{"compound": "zinc-blende aluminium phosphide", "system": "-1% biaxial strain in the (110) plane", "method": "WC", "theoretical minimum direct band gap [eV]": 3.132, "measured": "unstrained AlP (F-43m): smallest direct gap 3.62 eV"}
{"compound": "AlGaO8V2", "space_group": "Cm", "method": "HSE", "formation energy [eV/atom]": -2.4}
{"compound": "C2N3Nb3Ta2", "space_group": "P-6m2", "method": "HSE", "formation energy [eV/atom]": -0.9}
{"compound": "Ir2TiWY", "space_group": "I-4m2", "method": "PET-OMat-S (machine-learned potential)", "mean atomic volume [Å3/atom]": 20}
{"compound": "PbSnSeTe", "space_group": "P2/m", "method": "SCAN", "formation energy [eV/atom]": -0.4}
{"compound": "CuMg3Zn2", "space_group": "Cmmm", "system": "on the lattice of Mg3Au2Cu", "method": "HSE", "theoretical band gap [eV]": 0.0}
{"compound": "Al3Co2Ga3Ti4", "space_group": "I4/mmm", "method": "r²SCAN", "magnetic moment per atom [μB/atom]": 0.1}
{"compound": "GaRhS", "space_group": "Pmn2_1", "method": "DD-RSH-CAM", "theoretical band gap [eV]": 0.5}
{"compound": "Ba4O3", "space_group": "P-43m", "method": "GGA-PBEsol", "polycrystalline longitudinal sound velocity [km s⁻¹]": 3.260, "aggregate shear-wave velocity V_S [km s⁻¹]": 1.471, "Θ_D (elastic) [K]": 157.1}
{"compound": "BaSrSeSO8", "space_group": "P3m1", "system": "-1% biaxial strain in the (10-10) plane", "method": "GGA-PBEsol", "strain-induced change in total energy [meV atom⁻¹]": -0.002, "direction-averaged in-plane stress σ_ip (positive for tension) [GPa]": -0.575}
{"compound": "CdF6Na3", "space_group": "R3", "method": "BEEF-vdW", "mean atomic volume [Å3/atom]": 15}
{"compound": "HfSn3S3Se5", "space_group": "P3m1", "system": "+1.5% uniaxial strain along [11-20]", "method": "r2SCAN+D3(BJ)", "remark": "without LO-TO splitting", "ω_max(Γ) [cm^-1]": 325}
{"compound": "I5LiNaRb3", "space_group": "Imm2", "method": "GGA-PBEsol", "mean high-frequency relative permittivity": 3.328, "mean long-wavelength refractive index": 1.824}
{"compound": "CTaTiZn", "space_group": "R3m", "method": "PET-MAD-S 1.6 (machine-learned potential)", "formation energy [eV/atom]": -0.6}
{"compound": "Ag2Al5", "space_group": "C2/m", "method": "rMS-RPBEl", "DOS within ~0.2 eV of E_F [states/eV per atom]": 0.321}
{"compound": "AlInPd2", "space_group": "Fm-3m", "method": "GGA-PBEsol", "theoretical band gap [eV]": 0.0}
{"compound": "BiLaO3", "space_group": "R-3", "method": "r²SCAN", "remark": "without LO-TO splitting", "ω_max(Γ) [cm^-1]": 566}
{"compound": "Hf4CN3", "space_group": "Cmmm", "method": "vdW-DF3-opt2", "DOS within ~0.2 eV of E_F [states/eV per atom]": 0.271}
{"compound": "Sr2CuO3", "space_group": "Immm", "system": "+1% uniaxial strain along [001]", "method": "r2SCAN+rVV10", "DOS within ~0.2 eV of E_F [states/eV per atom]": 0.117, "strain-induced change in total energy [meV atom⁻¹]": 0.847, "σ (uniaxial, tension positive) [GPa]": 1.845}
{"compound": "BCGa2Ti6", "space_group": "Fm-3m", "method": "HSE", "formation energy [eV/atom]": -0.6}
{"compound": "Cd2Mg2S2Te3Zn", "space_group": "Cm", "method": "LDA", "electron effective mass m* [m_e]": 0.12}
{"compound": "CsTe4TlY2", "space_group": "P-6m2", "method": "rVV10+SOC", "single-crystal elastic constant C33 [GPa]": 57.32, "single-crystal elastic constant C44 [GPa]": 20.23, "VRH Poisson's ratio": 0.272, "polycrystalline longitudinal sound velocity [km s⁻¹]": 3.098, "aggregate shear-wave velocity V_S [km s⁻¹]": 1.734, "Θ_D (elastic) [K]": 172.0}
{"compound": "AsGa4Sb3", "space_group": "Pmm2", "method": "TPSS", "mean atomic volume [Å3/atom]": 28}
{"compound": "AgO2Sr", "space_group": "P4/mmm", "method": "optPBE-vdW", "DOS within ~0.2 eV of E_F [states/eV per atom]": 0.167, "average electron speed at the Fermi level [10⁵ m/s]": 7.792, "shear modulus (VRH average) [GPa]": 47.55, "VRH Young's modulus [GPa]": 122.2, "single-crystal elastic constant C11 [GPa]": 242.6, "single-crystal elastic constant C12 [GPa]": 100.6}
{"compound": "Te (tellurium)", "space_group": "P3_121", "method": "PBEsol+D3(BJ)", "remark": "doubtful: it relaxed to a cell whose proportions differ from the given one's by over 8%", "mean atomic volume [Å3/atom]": 31, "measured": "volume 34.00 Å³/atom (diffraction)"}
{"compound": "Ta2V", "space_group": "P4/nmm", "method": "PBEsol+DMFT", "largest paramagnetic-state d-shell local moment at long times [μ_B]": 0.458, "highest instantaneous on-site magnetic moment of the d electrons [μ_B]": 1.934, "mass enhancement factor": 1.213}
{"compound": "BiLi2O6Ta", "space_group": "R3", "method": "MACE-MPA-0 (machine-learned potential)", "bulk modulus B_0 [GPa]": 104}
{"compound": "Ni2Si2Sr", "space_group": "I4/mmm", "method": "MACE-MPA-0 (machine-learned potential)", "bulk modulus B_0 [GPa]": 65}
{"compound": "Si2Sn", "space_group": "I-4m2", "system": "at 6 GPa", "method": "HSE", "theoretical band gap [eV]": 0.7}
{"compound": "SrZn2O3", "space_group": "Immm", "method": "GGA-PBEsol", "remark": "doubtful", "mean high-frequency relative permittivity": 4.649, "mean long-wavelength refractive index": 2.156}
{"compound": "Cd2PbS3", "space_group": "P63mc", "method": "HSE", "mean atomic volume [Å3/atom]": 29}
{"compound": "S6TaZr2", "space_group": "P-3m1", "method": "r2SCAN+rVV10", "mean atomic volume [Å3/atom]": 22}